Simulation summary

Task: estimate the r2SCAN+rVV10 result for a Sn$_2$HgBeAs$_4$(103) slab [I-42m, #121].
Answer: surface energy γ 0.79 J m-2

Q: What does r2SCAN give for SnAg$_2$Te$_2$Se [Cc, #9]?
A: The total magnetic moment per atom is 0.00 Bohr magnetons per atom.

Task: estimate the HSEsol result for Sr2Sb2O7 [Imma].
Answer: total magnetic moment per atom 0.00 Bohr magnetons per atom

Q: What does r2SCAN give for CuTbAs$_2$ [P4/nmm, #129]?
A: The average volume per atom is 18.7 Å³/atom.
Experiment gives it a volume of 18.83 Å³/atom (293 K, diffraction).